Calculated properties

1. Cs₂SnBr₂Cl₂ (space group I4/mmm): r²SCAN+rVV10 formation energy -1.73 eV/atom
2. MnCoPdAl (space group F-43m): r2SCAN meta-GGA formation energy -0.54 eV/atom
3. TlSr2RuO6 (space group C2/m): r2SCAN meta-GGA formation energy -1.92 eV/atom
4. SrNiIn₂ (space group Cmcm): r2SCAN meta-GGA formation energy -0.41 eV/atom
5. Cu₂GeSe₂S (space group Imm2): r²SCAN+rVV10 formation energy -0.31 eV/atom
6. Li₃Nd₂LuSe₄S₂ (space group P-3m1): r2SCAN meta-GGA formation energy -1.95 eV/atom
7. CsSbBSe₃ (space group C2/m): r²SCAN+rVV10 formation energy -0.56 eV/atom
8. Na₇Ca₄Bi₅ (space group I-4): r2SCAN meta-GGA formation energy -0.75 eV/atom
9. C14 Laves phase ScTc₂: r2SCAN meta-GGA formation energy -0.33 eV/atom
10. α-KNO3 (space group Pnma): r²SCAN+rVV10 formation energy -1.11 eV/atom; vs measured: formation enthalpy -492.5 kJ/mol (298 K)
11. EuMgPd (space group Pnma): r2SCAN meta-GGA formation energy -0.60 eV/atom
12. Rb₂AgFeF₆ (space group Fm-3m): HSE06 hybrid DFT formation energy -2.52 eV/atom
13. Er₂RhPt (space group P4/mmm): r2SCAN meta-GGA formation energy -1.18 eV/atom
14. Na₂PbI₄ (space group I4/mmm): r²SCAN+rVV10 formation energy -1.13 eV/atom
15. V₂MoO₈ (space group P1), treated as non-magnetic: r²SCAN+rVV10 formation energy -2.31 eV/atom
16. Ho₃O₃Br₂Cl (space group P4/nmm): DFT (PBE) formation energy -2.99 eV/atom
17. Co₁₂P₇ (space group P-6): r2SCAN meta-GGA formation energy -0.40 eV/atom
18. Al₆C₃N₂ (space group R-3m): DFT (PBE) formation energy -0.46 eV/atom
19. TmPd₂Sb (space group Fm-3m): r2SCAN meta-GGA formation energy -0.91 eV/atom
20. BaSrFe₂O₅ (space group I222): r²SCAN+rVV10 formation energy -2.34 eV/atom
21. LaNi₂B₂C (space group I4/mmm): r2SCAN meta-GGA formation energy -0.47 eV/atom
22. KGdTe₂ (space group R-3m): r2SCAN meta-GGA formation energy -1.65 eV/atom
23. LiI (space group P6₃mc): DFT (PBE) formation energy -1.24 eV/atom; vs measured: LiI (cubic, Fm-3m): formation enthalpy -270.3 kJ/mol (298 K)
24. Ba₂NiIrO₆ (space group P6₃mc): r²SCAN+U formation energy -2.00 eV/atom
25. CsClO4 (space group P21/m): r2SCAN meta-GGA formation energy -0.75 eV/atom; vs measured: CsClO4 (H0_2, Pnma): formation enthalpy -434.4 kJ/mol, or -0.7504 eV/atom (298.15 K)
26. CoFeMo2N4 (space group P21/m): r2SCAN meta-GGA formation energy -0.38 eV/atom
27. RhO(OH) (space group Pmn2₁): r²SCAN+D4 formation energy -1.05 eV/atom
28. MoTe₂ (space group R-3m): r²SCAN+rVV10 formation energy -0.30 eV/atom; vs measured: MoTe2 (P21/m): formation enthalpy -84 kJ/mol (powder, 298.15 K, quoted from O'Hare and Hope)
29. K₂LuReH₆ (space group Fm-3m): r²SCAN+rVV10 formation energy -0.11 eV/atom
30. CrSbSe₃ (space group Pnma): r²SCAN+rVV10 formation energy -0.59 eV/atom
31. Li₂Mn₃V₂Cl₁₂ (space group C2/m): DFT (PBE) formation energy -1.26 eV/atom
32. (NH₄)₂KMoF₆ (space group Fm-3m): r2SCAN meta-GGA formation energy -1.54 eV/atom